DFT results

NaCl-type indium antimonide by LDA -> atomic volume 27.0 A^3/atom; vs experiment: InSb (F-43m): volume 34.12 Å³/atom (diffraction)
CSi5N8 (space group F-43m, no. 216) by GFN1-xTB (tight binding) -> B0 276 GPa
defect chalcopyrite CdGa2Se4 (space group I-4), -1% biaxial strain in the (001) plane by r2SCAN -> lattice parameter a 5.755 Å, lattice parameter c 10.94 Å, ρ 5.205 g/cc, average nearest-neighbor distance 2.453 Å, minimum first-shell coordination distance d_min of Cd 2.650 Å, largest Cd–ligand distance in the first coordination shell 2.650 Å; vs experiment: unstrained CdGa2Se4 (defect chalcopyrite, I-4): a = 5.743, c = 10.73 Å (298 K), density 5.32 g/cm³
rutile germanium dioxide by LDA -> elastic constant C44 148.3 GPa, Poisson's ratio (Voigt–Reuss–Hill average) 0.276, polycrystalline longitudinal sound velocity 8.470 km s⁻¹, aggregate shear-wave velocity VS 4.710 km s⁻¹, elastic-constant Debye temperature TD 740.1 K; vs experiment: C44 161.5 GPa (single crystal, ultrasonics), Poisson's ratio 0.256 (rutile, 293 K, Hill average of single-crystal elastic constants, ultrasonic pulse), longitudinal speed of sound 8.56 km/s (rutile, 298 K), transverse speed of sound 4.85 km/s (rutile, polycrystal), Debye temperature 773.3 K (rutile, 293 K, from elastic constants, Hill average of single-crystal elastic constants, ultrasonic pulse)
Li2AuGe (space group F-43m, no. 216), uniaxial strain ∥ [001]: +0.8% by rSCAN -> DOS within ~0.2 eV of EF 0.247 states/eV per atom, mean carrier speed at the Fermi energy 10.04 10⁵ m/s
lithium scandate (LiScO2) (space group P41212, no. 92) by RPBE -> atomic volume 13.8 A^3/atom
ordered Ge0.25Si0.75 (space group Imm2, no. 44) by GW (G₀W₀@PBE) -> calculated direct gap Eg,dir 1.095 eV
BaSrZr2O6 (space group R3m, no. 160) by r2SCAN (remark: doubtful) -> reciprocal of the direction-averaged inverse hole effective mass 1.303 m_0
ordered Mg0.125Hg0.875O (space group P3m1, no. 156) by PBEsol -> ρ 9.781 g/cc, average nearest-neighbor distance 2.132 Å, lattice parameter a 3.510 Å, lattice parameter c 24.77 Å, mean distance d_avg of the 4 nearest atoms from the Hg site 2.244 Å
Zn2PbBi (space group Pm) by PBE -> atomic volume 24.4 A^3/atom
RbNa7Ni2O6 (space group C2/m, no. 12) by PBE+U -> net magnetic moment μ 0.00 Bohr magnetons per atom
LaBN2 (space group P-1, no. 2) by MACE-MPA-0 (machine-learned potential) -> atomic volume 13.0 A^3/atom; vs experiment: volume 12.64 Å³/atom (diffraction)
cubic perovskite lead zirconate by PBE (remark: doubtful; without LO-TO splitting) -> highest phonon wavenumber at q = 0 (without LO–TO splitting) 520 cm^-1
TiHf2NbC4 (space group C2/m, no. 12), +0.8% biaxial strain parallel to (100) by r2SCAN -> largest Hf–ligand distance in the first coordination shell 2.319 Å, strain along the (100) plane normal -0.399 %
lithium zinc thiophosphate (LiZnPS4) (space group I-4, no. 82), under an applied pressure of 0.5 GPa by MACE-MPA-0+D3(BJ) (machine-learned potential) -> B0 43 GPa
Ni (space group Fm-3m), no spin by r2SCAN (remark: doubtful: it includes the strain energy of another functional's geometry) -> energy with respect to the ferromagnetically initialized state 108.9 meV per Ni atom